First-principles data

Compound & Space group & Case & Method & Remark & Result & measured \\
\hline
tetragonal CdIn2Ti2Zr & I4/mmm, no. 139 & constrained to the ZrTi2ZnIn2 lattice & r2SCAN & without LO-TO splitting & highest optical phonon frequency at Γ 266 cm^-1 & - \\
orthorhombic Br3CsPb & Pnma, no. 62 & +1.6% [010] uniaxial strain & r2SCAN & - & unit-cell edge length a 9.767 angstrom; lattice parameter b 4.685 angstrom; c lattice constant 16.89 angstrom; calculated density 4.983 g cm⁻³; average nearest-neighbor distance ⟨d_NN⟩ 3.121 angstrom; shortest center-to-vertex distance in the Cs coordination polyhedron 3.708 angstrom & Br3CsPb (Pnma): a = 8.255, b = 11.759, c = 8.207 Å (diffraction, on the paper's own axes); unstrained Br3CsPb (orthorhombic, Pnma): density 4.86 g/cm³ \\
monoclinic BrClH2K4 & P2/m, no. 10 & - & r2SCAN & - & static dielectric constant κ 6 & - \\
tetragonal PtRh2Ti3 & P4/mmm, no. 123 & - & PET-MAD-S 1.6 (machine-learned potential) & - & ΔH_f -0.8 eV atom⁻¹ & - \\